First-principles data

A Be_Mg center in post-perovskite MgGeO3 (1 out of 6) was studied in revPBE0, where its calculated widest gap near the Fermi level equals 5.491 eV and its calculated gap between filled and empty levels equals 5.491 eV. As measured, undoped MgGeO3 (Pbca) has an optical gap of 5.68 eV (polycrystal, 295 K, diffuse reflectance).

rock-salt SrO (Fm-3m, no. 225) was studied in MS2, where its calculated widest gap near the Fermi level equals 3.517 eV and its calculated gap between filled and empty levels equals 3.517 eV. In the lab, SrO (Fm-3m) shows a band gap of 5.8 eV.